r2SCAN gives Zr2Pd2InP in I-42d (+2.25% equibiaxial strain in (100)) a calculated direct gap Eg,dir of 0.487 eV.
In experiments on unstrained Ta3N5 (Cmcm), the volume is 12.82 Å³/atom (diffraction). PET-OMAD-S (machine-learned potential) gives anosovite-type tantalum(V) nitride (-1.5% uniaxial deformation along [100]) a V/N of 12.6 Å3/atom.
As measured, SiC (α, hexagonal, P63mc) at ambient pressure has a hole mass of 1 m_e. r2SCAN gives 21R-silicon carbide (at p = 2 GPa) a directionally averaged hole effective mass (harmonic mean) of 0.605 m_e.
AM05 gives WInO4 in Cmmm (-1% uniaxial deformation along [010]) a density of states within about 0.2 eV of the Fermi energy of 0.213 states/eV per atom.
rev-vdW-DF2 predicts that TaW3S5Te3 in P3m1 ((0001)-plane biaxial strain: -2.25%, cell clamped out of plane) has a density of states within about 0.4 eV of the Fermi energy of 0.271 states/eV per atom, a strain energy per atom of 16.08 meV/atom and an avg. in-plane stress (+ = tension) of -5.670 GPa.
As measured, SiO2 (P42/mnm) has an optical gap of 8.75 eV (single crystal, 290 K, optical absorption threshold). HSE06 predicts that α-cristobalite silicon dioxide has a calculated direct gap Eg,dir of 7.397 eV and a directionally averaged hole effective mass (harmonic mean) of 1.772 m_e.
PBEsol gives ZrSnSe2S2 in P-4 (at 3 GPa) an electron effective mass m* of 0.52 m_e.
optB88-vdW predicts that Mo2WVSe5Te3 in Pm (at p = 1.5 GPa) (remark: doubtful: the average over energy may be far from the value at the Fermi level itself, and can even change the other way) has a density of states within about 0.4 eV of the Fermi energy of 0.410 states/eV per atom.